First-principles data

YAuF6 (C2/c) by DFT-r2SCAN -> mean atomic volume 15.6 Å^3/atom
monoclinic Ag2 Hf1 Ir1 O5 (P2₁, No. 4) by DFT-r2SCAN -> mean atomic volume 12.8 Å^3/atom
lanthanum monofluoride (#164), nonmagnetic calculation by DFT-r2SCAN -> mean atomic volume 23.1 Å^3/atom
BaAu$_3$GaS$_4$ (#142) by DFT-r2SCAN -> mean atomic volume 26.4 Å^3/atom
SrC$_3$ (#12) by r²SCAN+rVV10 -> mean atomic volume 15.6 Å^3/atom
Ti2SnO4 (Pmma) by r²SCAN+U+rVV10 -> mean atomic volume 13.0 Å^3/atom
RuV$_2$O$_7$ (#63) by r²SCAN+rVV10 -> mean atomic volume 13.7 Å^3/atom
TiAsH (#187) by DFT-r2SCAN -> mean atomic volume 11.7 Å^3/atom
CoCrZrO$_5$ (#14) by r²SCAN+U -> mean atomic volume 10.2 Å^3/atom
Hf$_3$O$_5$ (#14) by DFT-r2SCAN -> mean atomic volume 12.9 Å^3/atom
BaCuGaP2 (P21/c) by DFT-r2SCAN -> mean atomic volume 20.4 Å^3/atom
TaCoAs$_2$ (#194) by r²SCAN+rVV10 -> mean atomic volume 15.3 Å^3/atom
PrCoH (I41/amd), no spin by DFT-r2SCAN -> mean atomic volume 16.8 Å^3/atom
La2Co2S5 (Pnma) by HSE06+D3 -> mean atomic volume 20.5 Å^3/atom
NiIn$_2$O$_4$ (#74) by r²SCAN+U -> mean atomic volume 12.4 Å^3/atom
HfNb$_2$O$_7$ (#8) by r²SCAN+rVV10 -> mean atomic volume 14.0 Å^3/atom
PdRuO2 (P21/m) by DFT-r2SCAN -> mean atomic volume 11.7 Å^3/atom
AgNiFeSnO$_5$ (#31) by r²SCAN+U -> mean atomic volume 12.2 Å^3/atom
Sc$_2$TiO$_5$ (#62) by DFT-r2SCAN -> mean atomic volume 11.1 Å^3/atom
Mg$_2$BPN$_4$ (#82) by DFT-r2SCAN -> mean atomic volume 9.1 Å^3/atom
MnGeS$_3$ (#5) by r²SCAN+rVV10 -> mean atomic volume 22.2 Å^3/atom
Fe4V3O12 (R-3) by r²SCAN+U -> mean atomic volume 10.4 Å^3/atom
BaMn$_2$BiAs (#107) by DFT-r2SCAN -> mean atomic volume 26.5 Å^3/atom
TiV$_2$O$_4$ (#10) by r²SCAN+U -> mean atomic volume 10.7 Å^3/atom
tin(IV) fluoride (#139) by r²SCAN+rVV10 -> mean atomic volume 12.7 Å^3/atom [experiment: volume 13.01 Å³/atom (diffraction)]
Tb$_2$Zn$_3$Ge$_5$ (#6) by DFT-r2SCAN -> mean atomic volume 20.4 Å^3/atom
VNiPt2 (I4/mmm) by DFT-r2SCAN -> mean atomic volume 13.5 Å^3/atom
ZnInGeN$_3$ (#4) by DFT-r2SCAN -> mean atomic volume 12.7 Å^3/atom
Li$_3$GeS$_2$ (#166) by DFT-r2SCAN -> mean atomic volume 17.8 Å^3/atom
Rh$_2$GeS$_5$ (#187) by r²SCAN+rVV10 -> mean atomic volume 17.5 Å^3/atom
Cu$_2$NiWO$_5$ (#5) by r²SCAN+U -> mean atomic volume 12.6 Å^3/atom
NiFe$_3$O$_5$F (#3) by r²SCAN+U -> mean atomic volume 10.3 Å^3/atom